chalcopyrite-type CuPN2, ε_[001] = +2.4%, uniaxial by r2SCAN meta-GGA → a-axis lattice constant 4.420 Å, length of lattice vector c 7.855 Å, mass per unit volume 5.303 g/cc, avg. NN distance rNN 1.759 Å, minimum first-shell distance around N 1.649 Å, longest N–neighbour distance in the first coordination sphere 1.649 Å; vs measured: unstrained CuPN2 (I-42d): a = 4.503, c = 7.616 Å (powder X-ray diffraction)
Hf6CNO [P312], ε_[1-100] = -1.5%, uniaxial by r2SCAN meta-GGA → softest optical mode frequency at q = 0 (negative if unstable) 93.59 cm⁻¹
KPH2 [Imm2] by HSE06 hybrid DFT → formation energy from the elements -0.31 eV per atom
Cd3PtBa [I4mm] by BLYP → formation energy from the elements -0.57 eV per atom
AgNCO [P21/m], -3% uniaxial strain along [100] by r²SCAN+D3(BJ)-ATM → strain energy 1.128 meV per atom, uniaxial stress σ (positive in tension) -0.887 GPa
Ag3Na3Sb2 [R-3m], ε_[0001] = +1%, uniaxial by vdW-DF2 → strain energy 0.203 meV per atom, uniaxial stress σ (positive in tension) 0.271 GPa
Ba2NiCd [R3m] by vdW-DF3-opt2 → DOS near EF (about ±0.2 eV) 0.849 states/eV per atom, average Fermi velocity 3.005 10⁵ m/s
MnCu2SnTe3Se [Cm] by DFT (PBEsol) → DOS near EF (about ±0.2 eV) 0.278 states/eV per atom, spin polarization near EF 3.66 %, maximum local spin moment 3.924 μB
NiAg2SnTe4 [I-42m] by DFT (PBEsol) → formation energy from the elements -0.05 eV per atom
Ga3AlAs4 [Pmm2] by SCAN0 → calculated band-gap energy 2.40 eV; vs measured: Ga0.75Al0.25As (alloy, F-43m): band gap 1.81 eV (film, 300 K, direct, reflectivity)
BiTlS2 [R-3m], P = 1 GPa by TASK → calculated band-gap energy 1.35 eV; vs measured: BiTlS2 (R-3m) at ambient pressure: band gap 0.4 eV
SnIn2MgAs4 [I-42m], biaxial ε∥ = +0.5%, (001) plane by r2SCAN meta-GGA → strain energy 0.316 meV per atom, average of the two in-plane principal stresses (tension taken as positive) 0.358 GPa
Cu2ZnBa [C2/m] by DFT-LDA → volume 20.4 Å³/atom
Ga4Sb3P [P-43m], ε_[111] = -1.5%, uniaxial by r2SCAN meta-GGA → volume 26.2 Å³/atom
Rb2SeCl6 [Fm-3m] by HSE06 hybrid DFT → calculated direct gap Eg,dir 3.614 eV
Mg2HgI6 [C2/m] by r²SCAN+rVV10 → mean distance d_avg of the 6 nearest atoms from the Hg site 3.013 Å